Computed values

Compound	Space group	expt.	Functional	Result
Na15Sn4	I-43d	volume 29.85 Å³/atom (diffraction)	r2SCAN	volume 29.4 Å³ per atom
Sc3In3UTe8	R-3m	-	r²SCAN+rVV10	mean Bader basin volume (Sc) 12.2 Å³; mean Bader basin volume (In) 27.7 Å³; mean Bader basin volume (U) 22.9 Å³; mean Bader basin volume (Te) 41.9 Å³
Cu2Cr3TaS8	Pmna	-	r²SCAN shifted to the HSE06 gap	refractive index at long wavelengths 3.55; electronic permittivity 12.6; refractive index at 589 nm 3.75; birefringence at long wavelengths 0.041; birefringence at 589 nm 0.247; onset of direct absorption at 1 per μm 0.83 eV
SnMoO4	I41md	-	r2SCAN	electrons per atom (filled shells, Sn 5s) 0.6; band centre from the Fermi level (filled shells, Sn 5s) -8.67 eV; electrons per atom (filled shells, Sn 5p) 0.9; band centre from the Fermi level (filled shells, Sn 5p) -6.47 eV; electrons per atom (filled shells, Mo 4d) 3.8; band centre from the Fermi level (filled shells, Mo 4d) -4.00 eV